Simulation summary

When chalcopyrite AgInS₂ is calculated with HSE06+D3, the heat of formation is -0.53 eV per atom.
We ran DFT-r2SCAN on CuS2 (Pnnm) and found that its heat of formation is -0.19 eV per atom.
When ZnCoF6 (R-3) is calculated with r2SCAN+U, the heat of formation is -2.07 eV per atom.
We ran DFT-HSE06 on Sr3La4O9 (Cc) and found that its heat of formation is -3.18 eV per atom.
When brannerite-type CuV2O6 (C2/m) is calculated with DFT-r2SCAN, the heat of formation is -2.12 eV per atom.
We ran DFT-r2SCAN on LiVF4 (P21/c) and found that its heat of formation is -3.28 eV per atom.
When WC-type HfN is calculated with DFT-r2SCAN, the heat of formation is -1.53 eV per atom. In the lab, HfN (B1, Fm-3m) shows a formation enthalpy of -88.2 kcal/mol (298 K).
We ran r2SCAN+rVV10 on monoclinic ordered As₂Te₁.₅S₁.₅ (P2₁/m) and found that its heat of formation is -0.02 eV per atom.
We ran DFT-HSE06 on GaSbO4 (Cmmm) and found that its heat of formation is -1.64 eV per atom.
We ran rev-vdW-DF2 on triclinic TaTe₄I (P-1) and found that its heat of formation is -0.26 eV per atom.
We ran DFT-r2SCAN on Zr6CN2 (P42/mnm) and found that its heat of formation is -1.16 eV per atom.
When SrAg2SnSe4 (I222) is calculated with r2SCAN+rVV10, the heat of formation is -0.80 eV per atom.
We ran DFT-r2SCAN on rhombohedral Nb₂VC₂ (R3m) and found that its heat of formation is -0.58 eV per atom.
We ran r2SCAN+rVV10 on orthorhombic La₂NiSi (Amm2) and found that its heat of formation is -0.57 eV per atom.
When η-carbide-type W₃Fe₃N is calculated with DFT-r2SCAN, the heat of formation is -0.05 eV per atom.
When rhombohedral YInSe₃ (R3m) is calculated with r2SCAN+rVV10, the heat of formation is -1.41 eV per atom.
When orthorhombic Co₂NiGe₂ (Pmma) is calculated with revTPSS, the heat of formation is -0.31 eV per atom.
We ran DFT-r2SCAN on NaSr2Au4 (P-1) and found that its heat of formation is -0.63 eV per atom.
We ran r2SCAN+rVV10 on monoclinic Si₂TeS₂ (Cc) and found that its heat of formation is -0.17 eV per atom.
We ran DFT-r2SCAN on TiSe (Pnma) and found that its heat of formation is -1.27 eV per atom. Experimentally, TiSe (phase not stated) has a formation enthalpy of -222 kJ/mol (298.15 K, provisional value, uncertainty 42 kJ/mol, phase homogeneity range uncertain, calorimetry).
When NaCl is calculated with r2SCAN+rVV10, the heat of formation is -2.15 eV per atom. When it is measured, the formation enthalpy is -411 kJ/mol, or -2.13 eV/atom (298 K, bomb calorimetry).
When monoclinic Ti₄CN (P2₁/c) is calculated with DFT-r2SCAN, the heat of formation is -1.11 eV per atom.
We ran DFT-r2SCAN on wurtz-kesterite Li₂ZnSnS₄ and found that its heat of formation is -1.05 eV per atom.
When orthorhombic Sc₂NiAs (Amm2) is calculated with r2SCAN+rVV10, the heat of formation is -1.00 eV per atom.
When AgCdAlTe3 (Cm) is calculated with r2SCAN+rVV10, the heat of formation is -0.42 eV per atom.
When rock-salt CaS is calculated with r2SCAN+rVV10, the heat of formation is -2.48 eV per atom. Measurements on CaS (Fm-3m) find a formation enthalpy of -480 kJ/mol (298 K).
We ran r2SCAN+U on orthorhombic LiTiO(PO₄) (Pnma) and found that its heat of formation is -2.89 eV per atom.
When pyrochlore Dy₂Ti₂O₇ is calculated with r2SCAN0, the heat of formation is -3.74 eV per atom.
When rhombohedral Sr₃Os₂O₉ (R-3m) is calculated with DFT-r2SCAN, the heat of formation is -2.13 eV per atom.
When monoclinic ordered Mg₀.₄Zn₀.₆Se (C2) is calculated with DFT-HSE06, the heat of formation is -1.08 eV per atom.
We ran DFT-r2SCAN on CdZn4O5 (I-4m2) and found that its heat of formation is -1.52 eV per atom.
When tetragonal ThTiO₄ (I4₁/amd) is calculated with DFT-r2SCAN, the heat of formation is -3.74 eV per atom.